Cr2N5NbTi2 in I4mm, neutral V_N (next to 1 Cr, 4 Nb and 1 Ti), calculated in a cell of 50 atoms by GGA-PBEsol (remark: not the ground state; doubtful) => M_tot per cell 21.76 μ_B
Cd3S2Te(11-20) slab in P3m1, film 6.4 angstroms in thickness by vdW-DF-cx => ionization potential (IP) 5.6 eV
GeAsSe in C2/m, sheet, 1 layer by HSE06+D3 => calculated minimum direct band gap 1.600 eV
Co7Rh3 in Amm2 by GGA-PBEsol => v_L (polycrystal) 6.160 km/s, polycrystalline shear wave velocity 3.359 km/s, Debye temperature Θ_D from the average sound velocity 493.7 K
PtTa, (110) surface slab, approximately 9 Å in thickness, {11-22}-oriented in the parent hexagonal frame, nickel in place of the outermost platinum by SOGGA => E_vac − E_F 4.3 eV
Se4Ti5 in I4/m by r²SCAN => unit-cell edge length a 9.688 Å, cell length c 3.496 Å
AgAuSc(110) slab in I4mm, film 5.0 angstroms in thickness by r²SCAN => surface energy per unit area 1.2 J/m^2
rhombohedral bismuth(III) telluride in R-3m, Mn_Bi, 1 of 14 replaced by HSE06+D3(BJ) => calculated largest E_g near the Fermi energy 0.847 eV, M_tot per cell 4 μ_B, largest single-site spin moment (m_max) 4.438 μ_B [experiment: undoped Bi2Te3 (rhombohedral, R-3m): band gap = 0.14 eV (ceramic, 300 K, FTIR optical absorption)]
Ba3O2P2Se6 in P-3m1 by r²SCAN => unit-cell edge length a 7.271 Å, cell length c 7.978 Å, density 4.454 g cm⁻³, mean distance to the closest neighbouring atom 2.136 Å, mean nearest-neighbor distance d_NN(P) 1.513 Å
Ga2Pt2SrY in C2/m, neutral V_Sr, calculated in a cell of 24 atoms by HSE => mean density of states in a window of roughly ±0.4 eV centred on E_F 0.502 states/eV per atom
TaAu5 in P4/mmm by EAM (force field) (remark: doubtful: it relaxed to a cell whose proportions differ from the given one's by over 8%) => lowest zone-centre optic mode frequency (negative when imaginary) 31.99 cm⁻¹
Ti2CrIr in P4/mmm, Pt substituting for Ir, 1 in 8 by r²SCAN+rVV10 => spin polarization near E_F -64.33 %, largest single-site spin moment (m_max) 1.616 μ_B
HgSe (mercuric selenide) in Pmmn, (100)-oriented surface, film 4.3 angstroms in thickness by PET-OMat-S (machine-learned potential) => surface energy per unit area 0.1 J/m^2
N2YZr in R-3m by PET-OMAD-S (machine-learned potential) => lowest zone-centre optic mode frequency (negative when imaginary) 161.5 cm⁻¹
VIrRhCo in P2/m by r²SCAN => calculated band gap 0.0 eV
KSbSr(10-10) slab in P6_3/mmc, film 20.0 angstroms in thickness by LDA (remark: doubtful: it includes the strain energy of another functional's geometry) => surface energy per unit area 0.9 J/m^2